Calculated properties

Formula	Symmetry	System	Method	Remark	Result	measured
9R-barium manganite	-	absolute temperature 600 K	r2SCAN+U	-	force from third-order IFCs as % of that from second-order IFCs at classical thermal displacements 21; four-phonon percentage of the total scattering rate of heat-carrying phonons 12; tunnelling contribution as a percentage of thermal conductivity 15	-
monoclinic BBaBiO$_4$	C2/m	-	DFT (r2SCAN)	-	u$_{rms}$(B) along a at 298 K 0.108 Å; rms vibrational amplitude of B in the b direction at 298 K 0.084 Å; square root of the c-axis mean-square displacement (MSD) of B at 298 K 0.096 Å; u$_{rms}$(O) along a at 298 K 0.132 Å; rms vibrational amplitude of O in the b direction at 298 K 0.100 Å; square root of the c-axis mean-square displacement (MSD) of O at 298 K 0.115 Å	-
orthorhombic Rb$_2$ZnCl$_4$ (rubidium tetrachlorozincate)	Pnma	-	r2SCAN+rVV10	-	high-frequency edge of the phonon DOS 328 1/cm; highest long-wavelength LO phonon frequency ω$_{LO}$ 328 1/cm	-
monoclinic Bi$_2$O$_6$S	C2/c	holes	HSE06 + SOC	-	maximum power factor per unit relaxation time (PF/τ) at room temperature 9.2 ×10¹⁰ W/(m K² s); maximum power factor per unit relaxation time (PF/τ) at 600 K 18 ×10¹⁰ W/(m K² s); maximum power factor per unit relaxation time (PF/τ) at 900 K 24 ×10¹⁰ W/(m K² s)	-
Ag2Zn2TeO6	C2/m	electrons	HSE06 + SOC	-	S at carrier concentration 1e+18 cm⁻³ and T = 600 K -475 μV/K; S at carrier concentration 1e+19 cm⁻³ and T = 600 K -280 μV/K; S at carrier concentration 1e+20 cm⁻³ and T = 600 K -112 μV/K	-
NaCl-type thorium monoarsenide	-	-	DFT (r2SCAN)	-	superconducting transition temperature for μ* = 0.10 0.55 K; superconducting transition temperature for μ* = 0.16 0.00 K	-
CaZn2As2	P-3m1	electrons	HSE06 + SOC	-	maximum power factor per unit relaxation time (PF/τ) at room temperature 21 ×10¹⁰ W/(m K² s); maximum power factor per unit relaxation time (PF/τ) at 600 K 55 ×10¹⁰ W/(m K² s); maximum power factor per unit relaxation time (PF/τ) at 900 K 90 ×10¹⁰ W/(m K² s)	-
1T-SnSe2	P-3m1	-	r2SCAN + SOC	The undoped crystal's own electrons and holes change the coefficient by 10 μV/K or more up to 10¹⁸ per cm³ at 600 K and up to 10¹⁹ at 900 K, and the second set's often at heavier doping and lower temperature too. Those values, of which some even have their sign reversed, hang on the gap, and on giving electrons and holes the same relaxation time. r2SCAN usually makes a gap too narrow. HSE06 gives these bands a gap of 1.21 eV	relaxation-time-normalized electrical conductivity of the undoped crystal at 600 K 0.0055 ×10¹⁸ per Ω m s; relaxation-time-normalized electrical conductivity of the undoped crystal at 900 K 0.16 ×10¹⁸ per Ω m s	-
kosmochlor (CrNaO$_6$Si$_2$)	-	absolute temperature 300 K	r2SCAN+U	-	lattice component of thermal conductivity (κ$_l$) 9.5 W/m-K; κ$_L$ (isotopically pure) 9.5 W/m-K; phonon thermal conductivity κ$_{ph}$ in grains of size 100 nm 6.2 W/m-K; lattice thermal diffusivity α$_L$ 3.7 mm²/s; C$_V$/V 2.59 MJ/(m³ K); heat-capacity-weighted mean anharmonic linewidth relative to frequency (%) 1.2	-
monoclinic Mg$_2$MnN$_2$	C2/m	-	DFT (r2SCAN)	-	F$_{vib}$(50 K) 69 meV/atom; F$_{vib}$(100 K) 68 meV/atom; F$_{vib}$(200 K) 61 meV/atom; F$_{vib}$(298 K) 47 meV/atom; F$_{vib}$(600 K) -32 meV/atom; F$_{vib}$(1000 K) -191 meV/atom	-
triclinic BaF$_7$P	P$\bar{1}$	-	DFT (r2SCAN)	-	E_above_hull 0.0 meV/atom; cohesive energy (E$_{coh}$) 4.63 eV/atom; crystal density 4.14 g cm⁻³	-
NaBe4SbO7	P63mc	-	DFT (r2SCAN)	-	frequency of the strongest Raman-active phonon 770 1/cm; integrated intensity of the strongest Raman line as a percentage of the total 24; scattering efficiency of the strongest Raman line 36 ×10⁻⁹ per cm per sr; Raman efficiency summed over all modes 150 ×10⁻⁹ per cm per sr; orientationally averaged clamped-ion permittivity 3.12	-
monoclinic double perovskite HoNbO$_6$Sr$_2$	-	-	DFT (r2SCAN)	-	high-frequency dielectric constant 4.25; vibrational part of the static dielectric constant 26.9; optical index n 2.06; birefringence 0.010; electronic zero-frequency reflectivity R(0) 0.120; clamped-ion polarisability 17.4 Å³ per formula unit	-
Ruddlesden-Popper barium orthoplumbate	-	-	DFT (r2SCAN)	-	atomic volume 17.8 Å³ per atom	volume 17.53 Å³/atom (diffraction)
monoclinic In$_2$Se$_3$ (indium(III) selenide)	Cc	absolute temperature 300 K	r2SCAN+rVV10	-	lattice thermal conductivity κ$_L$ of an individual 100 nm crystallite along the a axis 1.6 W/m-K; b-axis κ$_{ph}$ within one 100 nm crystallite 1.1 W/m-K; single-grain lattice thermal conductivity κ$_l$ (c axis, 100 nm grain) 1.7 W/m-K	-
hexagonal CSi$_9$Ti$_{15}$	P6$_3$mc	-	DFT (PBEsol)	-	resistivity temperature coefficient α at room temperature 0.39 % per K; resistivity ρ at T = 77 K 9.7 uOhm cm; resistivity of a 8 nm nanowire along the most favorable of the three axes at room temperature 62 uOhm cm; current-weighted electron mean free path at room temperature 2.8 nm; transport relaxation time τ$_{tr}$ (Drude model, 300 K) 13 fs; electronic thermal conductivity from the Wiedemann–Franz law at room temperature 8.4 W/m-K	-